First-principles data

formula; space group; case; theory; remark; result; experiment
barium strontium mercury antimonide BaSrHg₂Sb₂; P3̄m1; -; WC; -; density of states within about 0.2 eV of the Fermi level 0.339 states/eV per atom; -
Ir7Ga; Fm-3m; -; GFN1-xTB (tight binding); -; bulk modulus 193 GPa; -
Bi₂Os₂O₇ pyrochlore; -; -; DFT (r2SCAN); -; volume 12.7 Å³/atom; -
Pu-Zn compound PuZn₂; P6/mmm; -; DFT (r2SCAN); -; calculated band gap 0.00 eV; -
strontium nickel tantalum oxide Sr₂NiTaO₆; Fm3̄m; -; LDA+U; -; "density of states within about 0.2 eV of the Fermi level 0.133 states/eV per atom; spin polarisation near the Fermi level 97.37 %; largest spin moment on one atom 1.343 μB"; -
V-Au compound VAu₄; C2/m; biaxially strained by -2.4% in the (001) plane; optB86b-vdW; -; "density of states within about 0.4 eV of the Fermi level 0.743 states/eV per atom; largest spin moment on one atom 1.902 μB"; unstrained VAu4 (I4/m): ordered moment = 1 μB (for V, pulsed-field magnetization)
Ti₂V₂C₃N; R3̄m; -; DFT (r2SCAN); -; "density 5.509 g/cm³; mean distance to the nearest neighbour 2.099 Å; lattice constant a 2.980 Å; lattice constant c 29.12 Å; mean distance from the V site to its 6 nearest neighbours 2.088 Å"; -
SrGe₂I₆; C2/m; biaxially strained by -1% in the (001) plane; DFT (r2SCAN); doubtful; hole mass (harmonic mean over directions) 1.049 m_e; -